Crystal	Symmetry	System	expt.	Method	Remark	Result
Hf<sub>3</sub>CaBa<sub>2</sub>O<sub>9</sub>	P4/mmm	-	-	DFT-PBE	-	electron effective mass 0.48 m_e
C15 CaAl2	Fd-3m	-	-	DFT-PBEsol	without LO-TO splitting	highest zone-center phonon 360 cm-1
Ta2O5	I4/mmm	-	-	MACE-MPA-0 (machine-learned potential)	-	energy relative to the Cm structure 52.91 meV/atom
Ag2B3	P63/mmc	-	-	PET-OMat-S (machine-learned potential)	-	formation energy 0.8 eV/atom
TaNb2N3	P-6m2	-	-	DFT-r2SCAN	doubtful	density of states within about 0.2 eV of the Fermi level 0.058 states/eV per atom
V<sub>3</sub>HfO<sub>8</sub>	Immm	-	-	DFT-PBE	doubtful	largest spin moment on one atom 0.854 μB
AlIn<sub>2</sub>ScN<sub>4</sub>	P4mm	-	-	DFT-PBE	-	lowest optical phonon at the zone centre (negative if imaginary) -187.2 cm⁻¹
cubic GaAs	-	under biaxial strain of -1% in the (110) plane	unstrained GaAs (F-43m): highest zone-centre phonon 268.2 cm⁻¹ (far-infrared ellipsometry)	MACE-MPA-0 (machine-learned potential)	without LO-TO splitting	highest zone-center phonon 253 cm-1
HgCd<sub>2</sub>Mg<sub>2</sub>Se<sub>5</sub>	P3m1	-	-	RPBE	doubtful: it includes the strain energy of another functional's geometry	formation energy -0.8 eV/atom
TiZrHf<sub>2</sub>O<sub>8</sub>	I-42m	+1.6% axial strain along [100] at fixed cross-section	-	DFT-PBE	-	electron effective mass 2.67 m_e
GaGe<sub>2</sub>InTe<sub>5</sub>	P3m1	-	-	rev-vdW-DF2	-	density of states within about 0.2 eV of the Fermi level 0.350 states/eV per atom
Al<sub>2</sub>CuAg	P2/m	under biaxial strain of +1.2% in the (001) plane	-	DFT-PBE	-	volume 16 Å³/atom
Al<sub>3</sub>Ga<sub>2</sub>InN<sub>6</sub>	Cm	under biaxial strain of +2.4% in the (010) plane	-	DFT-PBE	-	electron effective mass 0.19 m_e
Au<sub>2</sub>Y	P6/mmm	at 3 GPa	-	MACE-MPA-0 (machine-learned potential)	-	bulk modulus 109 GPa
LuScAl2O6	P4/mmm	-	-	DFT-PBE	-	electron effective mass 0.70 m_e
SnSi<sub>2</sub>Ge<sub>3</sub>	Cm	Cm-type order, 50% pairs of dissimilar atoms	-	DFT-PBEsol	-	volume 24 Å³/atom